Computed values

Task: estimate the PET-OMAD-S (machine-learned potential) result for LaNiGa2 in Cmmm.
Answer: volume 19.1 Å³/atom

Measurements on Cu2ZnSnS4 (I-4) find a volume of 20.02 Å³/atom (293 K, diffraction).
Q: What does PBE give for Cu2ZnSnS4 in I-42m?
A: The volume is 20.4 Å³/atom.

When unstrained PbTe (Fm-3m) is measured, the volume is 33.73 Å³/atom (diffraction).
Task: estimate the SevenNet-0 (machine-learned potential) result for rock-salt PbTe (+2% biaxial strain in the (001) plane).
Answer: volume 36.7 Å³/atom

Task: estimate the PET-MAD-S 1.6 (machine-learned potential) result for SnTiO2Se in Pmm2 (at 20 GPa).
Answer: volume 14.1 Å³/atom

Task: estimate the PBEsol result for Sr2CeWS6 in P4/mmm.
Answer: volume 24.4 Å³/atom

Task: estimate the PET-OMat-S (machine-learned potential) result for GaB5N5P in P3m1 (-2.4% biaxial strain in the (0001) plane).
Answer: volume 7.4 Å³/atom

Q: What does PBEsol give for PtPd2NiSi4 in Pm (-0.75% biaxial strain in the (001) plane)?
A: The volume is 13.9 Å³/atom.

Experiment gives Nb3Sn (Pm-3n) at ambient pressure a volume of 18.64 Å³/atom (diffraction).
Task: estimate the r2SCAN result for A15 Nb3Sn in Pm-3n (at 9 GPa).
Answer: volume 17.8 Å³/atom

Task: estimate the PBE result for SrCo2O3 in Cmmm (spins alternating (001) planes).
Answer: volume 13.5 Å³/atom

When unstrained MgSiO3 (Pnma) is measured, the volume is 8.12 Å³/atom (diffraction).
Q: What does PET-MAD-S 1.6 (machine-learned potential) give for orthorhombic MgSiO3 perovskite (-0.75% uniaxial strain along [100])?
A: The volume is 8.1 Å³/atom.

In the lab, unstrained SiO2 (P3221) shows a volume of 12.55 Å³/atom (diffraction).
Task: estimate the non-SCC DFTB (tight binding) result for alpha-quartz SiO2 (+1% biaxial strain in the (0001) plane).
Answer: volume 12.5 Å³/atom

Task: estimate the PBEsol result for B4N3P in Amm2.
Answer: volume 7.3 Å³/atom

Task: estimate the SevenNet-l3i5 (machine-learned potential) result for Si2GeO6 in C222 (+1.2% biaxial strain in the (100) plane).
Answer: volume 15.1 Å³/atom

Q: What does PBE give for HfMoN2 in P-6m2 (+2% biaxial strain in the (0001) plane)?
A: The volume is 11.2 Å³/atom.

Q: What does SevenNet-0 (machine-learned potential) give for CoIr2NiSi4 in Pm (-1.5% biaxial strain in the (001) plane)?
A: The volume is 13.0 Å³/atom.

Task: estimate the LDA result for Mg4CdZnO6 in P2/m.
Answer: volume 9.9 Å³/atom